Task: estimate the optPBE-vdW result for chromium incorporated on the manganese sublattice in V3Mn2Fe (P4/mmm) (1 in 8) (remark: doubtful: it includes the strain energy of another functional's geometry).
Answer: substitution energy -0.2 eV

Q: What does PET-OMat-S (machine-learned potential) give for Ga4PSb3 (P-43m)?
A: The formation energy is -0.2 eV/atom.

Q: What does PBEsol give for the (110) surface of Hf5Fe4Pd (P4/mmm) (8.7 Å film)?
A: The computed band gap is 0.0 eV.

Task: estimate the MACE-MPA-0 (machine-learned potential) result for cadmium incorporated on the zinc sublattice (site 6 of 8) in Zn8S5Te3 (P3m1) (1 in 32).
Answer: substitution energy 0.2 eV

Q: What does N12 give for lead incorporated on the aluminum sublattice in Mo3Co3Al2 (R32) (1 in 8) (remark: doubtful: it includes the strain energy of another functional's geometry)?
A: The substitution energy is 2.2 eV.

Q: What does AM05 give for gold incorporated on the palladium sublattice (site 1 of 2) in alpha-NbPd3 (1 in 27) (remark: doubtful: it includes the strain energy of another functional's geometry)?
A: The substitution energy is 0.3 eV.

Q: What does HSE06 give for a (100) film of Sr2RhCuO6 (about 10 Å thick, with C for the outermost O) (remark: doubtful)?
A: The net magnetic moment is 0.2 μB/atom.

Q: What does MACE-MPA-0+D3(BJ) (machine-learned potential) give for a neutral rubidium monovacancy in CsRbAgSb (P21/m) (32-atom cell, from the pure elements)?
A: The formation energy is 1.3 eV.

Q: What does HSE06 give for Ti substituting for La in La2Zr2O7 (Fd-3m) (1 in 8) (remark: doubtful: the result may have an error that comes from the set-up or the analysis)?
A: The mean distance from the doped site to its 8 nearest neighbours is 2.509 Å.

Task: estimate the PBEsol+DMFT result for Ni substituting for Mg in chalcopyrite MgSiP2 (I-42d) (1 in 8).
Answer: largest lasting moment of a d shell in the paramagnet 0.143 μB and largest instantaneous moment of a d shell 0.919 μB

Task: estimate the PBEsol result for LiSnPbCl5 (P1) (remark: doubtful).
Answer: hole mass (harmonic mean over directions) 1.255 m_e

Q: What does HSE06 give for a neutral platinum monovacancy (next to 8 Pt, 2 W and 2 Zn) in WPt6Zn (P4/mmm) (32-atom cell, from the pure elements) (remark: doubtful: it includes the strain energy of another functional's geometry)?
A: The formation energy is 1.8 eV.

Q: What does rVV10 give for a neutral sulfur monovacancy (site 2 of 4) in Pt2S2SeTe (Cm) (36-atom cell, from the pure elements)?
A: The formation energy is 1.6 eV.

Q: What does r2SCAN+rVV10 give for HfZrAu2 (P4mm)?
A: The density of states within about 0.4 eV of the Fermi level is 0.480 states/eV per atom.

Q: What does r2SCAN give for a (110)-oriented surface of MnFe4Ni5 (P4/m) (7.8 Å film)?
A: The surface energy is 2.6 J/m2.

Task: estimate the B1WC result for sulfur incorporated on the oxygen sublattice (5-fold site) in CsIO3 (Pmn21) (1 in 18).
Answer: computed widest gap near the Fermi level 4.182 eV and computed gap between filled and empty levels 4.182 eV
As measured, undoped CsIO3 (R3m) has a band gap of 4.2 eV (powder).

Task: estimate the vdW-DF2 result for neutral antisite cobalt on the platinum sublattice (site 4 of 4) in CoPt4Ni3Si8 (Pm) (32-atom cell).
Answer: density of states within about 0.4 eV of the Fermi level 0.278 states/eV per atom

Task: estimate the PBEsol+D3(BJ) result for Ag2Au6Sn (Imm2).
Answer: density of states within about 0.4 eV of the Fermi level 0.313 states/eV per atom

Q: What does HSE06 give for a film with its surfaces parallel to the (110) planes of RuPtNi2Al2 (about 8 Å thick, with Cu for the outermost Al)?
A: The density of states within about 0.2 eV of the Fermi level is 0.381 states/eV per atom, the spin polarisation near the Fermi level is -15.09 % and the largest spin moment on one atom is 1.657 μB.

Task: estimate the vdW-DF2 result for NbMoNi2Al4 (P-4m2).
Answer: density of states within about 0.4 eV of the Fermi level 0.846 states/eV per atom

Q: What does LDA give for a (100)-oriented surface of TlSe-type KInS2 (15.4 Å film) (remark: doubtful: it includes the strain energy of another functional's geometry)?
A: The surface energy is 0.3 J/m2.

Q: What does PBEsol give for Zr2Ti3CrN6 (Amm2)?
A: The lattice constant a is 4.347 Å, the lattice constant b is 4.348 Å and the lattice constant c is 12.92 Å.

Task: estimate the PBEsol result for neutral antisite gallium on the lanthanum sublattice in LaSc2Ga2 (I4/mmm) (25-atom cell, from the pure elements).
Answer: formation energy 3.0 eV

Task: estimate the HSE06 result for a neutral nickel monovacancy in Rb2Co2NiS4 (Fmmm) (36-atom cell).
Answer: computed widest gap near the Fermi level 1.003 eV, computed gap between filled and empty levels 1.003 eV, net spin moment of the cell 10 μB and largest spin moment on one atom 1.396 μB